First-principles data

| Formula | Space group | Case | Functional | Calculated min. direct gap [eV] | experiment |
|---|---|---|---|---|---|
| SSe3Sn2 | P-3m1, no. 164 | nanosheet, 1 layer | HSE06 | 1.480 | - |
| AsGaInP(11-20) slab | P3m1, no. 156 | 4.1 Å film | PBE | 1.912 | - |
| CdMoO6Te | P-42_1m, no. 113 | - | HSE06@PBE | 4.660 | band gap = 3.59 eV (tetragonal) |
| Sn2GeSeTe2 | P3m1 | (11-20) surface, 4.3 Å film | HSE06@PBE | 1.328 | - |
| CdPbSTe | R3m | (11-20) surface, 8.4 Å film | LDA | 1.542 | - |
| BiS3Sb | R3m, no. 160 | nanosheet, 1 layer | PBE+D3(BJ) | 1.244 | - |
| In2AlP3 | Imm2 | - | HSE06@PBE | 2.136 | - |
| Si3Sn(110) slab | C2/m, no. 12 | 3.9 Å film, hydrogen-capped | PBE0@PBE | 4.905 | - |
| In2PSb(11-20) slab | P3m1, no. 156 | 17.8 Å film | r²SCAN | 0.434 | - |
| Mg4O5Zn | C2/m, no. 12 | - | r²SCAN | 4.780 | - |
| GaInS3(11-20) slab | R3c, no. 161 | 9.5 Å film | PBE0@PBE | 2.638 | bulk GaInS3 (P61): band gap = 2.73 eV (imaging spectroscopic ellipsometry) |
| As2Ga2InSb(11-20) slab | P3m1, no. 156 | 4.2 Å film | LDA | 1.505 | - |